DFT results

formula	symmetry	system	functional	result	experiment
CsCaP	P4/nmm	-1% biaxial strain in the (001) plane	HSE06	calculated min. direct gap 2.642 eV	-
Sn3H12GaN	R3m	-	r2SCAN	calculated min. direct gap 4.219 eV	-
orthorhombic ordered Ga0.125Al0.875N	Cmmm	-	HSE06	calculated min. direct gap 5.290 eV	-
orthorhombic Tl3NbO4	Imm2	-	HSE06	calculated min. direct gap 3.815 eV	-
tetragonal Sr2ScO3Cl	P4/nmm	under uniaxial strain of +1.5% in the [110] direction	r2SCAN	calculated min. direct gap 4.794 eV	-
HgMg3Te4	Amm2	-	LDA+SOC	calculated min. direct gap 0.701 eV	-
Al6P3AsSb2	P3m1	-	LC-ωPBE	calculated min. direct gap 5.381 eV	-
Cd3MgSe4	I-42m	-	HSE06	calculated min. direct gap 1.986 eV	-
tetragonal Li2O (lithia)	P42/mnm	(110) plane strained biaxially by -3.6%	HSE06	calculated min. direct gap 5.026 eV	-
monoclinic Sc2SnSiO7	Cm	fixed Sc2SnGeO7 cell	HSE06	calculated min. direct gap 5.736 eV	-
In2GaAl3Sb6	P3m1	-	r2SCAN	calculated min. direct gap 0.286 eV	-
InAl2N3	I-4m2	-	revPBE0	calculated min. direct gap 3.673 eV	-
monoclinic ordered Ga0.5Al0.5As	Cm	-	LDA	calculated min. direct gap 0.980 eV	-
orthorhombic GeHfO4	C2221	-	HSE06	calculated min. direct gap 6.172 eV	-
rhombohedral RbBiOTe	R3m	-	r2SCAN	calculated min. direct gap 1.571 eV	-
rhombohedral GaN (gallium(III) nitride)	R3m	(0001) plane strained biaxially by -0.8%	HSE06	calculated min. direct gap 3.139 eV	unstrained GaN (hexagonal, P63mc): band gap = 3.44 eV (298 K)
rhombohedral CsNa2InCl6	R3	-	HSE06	calculated min. direct gap 5.106 eV	-
MgO2	Pa-3	-	HSE06	calculated min. direct gap 6.297 eV	MgO2 (Pa-3): optical gap = 4.41 eV (nanostructure, UV-Vis absorption)
Ga4Al4P3As5	Cm	on the lattice of In4Al4P3As5	PBE0	calculated min. direct gap 2.093 eV	-
trigonal CsPbO6I	P312	P = 5 GPa	HSE06	calculated min. direct gap 3.410 eV	-
rhombohedral ordered Cd0.6Zn0.4S0.8Se0.2	R3m	-	PBE0+SOC	calculated min. direct gap 2.255 eV	-
tetragonal Tl2ZrBr5I	I4mm	fixed Cs2ZrBr5I cell	AM05	calculated min. direct gap 2.146 eV	-
monoclinic Sr2Hf3S8	C2/m	-	LDA	calculated min. direct gap 1.645 eV	-
orthorhombic ordered BaSe0.25Te0.75	Cmmm	-	PBEsol	calculated min. direct gap 1.475 eV	-
triclinic NiO2F2	P-1	-	GW (G₀W₀@r2SCAN)	calculated min. direct gap 2.278 eV	-
orthorhombic ordered Mg0.25Zn0.75O	Cmmm	under uniaxial strain of -1.2% in the [100] direction	HSE06	calculated min. direct gap 3.198 eV	Mg0.25Zn0.75O (alloy, wurtzite, P63mc): band gap = 3.8 eV (film, 300 K, optical absorption)
rhombohedral KGeAs	R3m	-	r2SCAN50	calculated min. direct gap 3.013 eV	-
rhombohedral ordered Hg0.6Zn0.4Te	R3m	-	HSE06	calculated min. direct gap 0.556 eV	-
rhombohedral COSe	R3m	-	DSH	calculated min. direct gap 7.589 eV	-
triclinic AsF4	P1	P = 6 GPa	GW (G₀W₀@r2SCAN)	calculated min. direct gap 8.455 eV	-
orthorhombic Cs2PbSb2	Ibam	-	TASK	calculated min. direct gap 0.987 eV	-
tetragonal GeS2 (germanium(IV) sulfide)	I-42d	(110) plane strained biaxially by -1.2%	HSE06	calculated min. direct gap 3.903 eV; elastic strain energy 1.013 meV per atom; half-trace of the in-plane stress tensor (compression negative) -0.552 GPa	-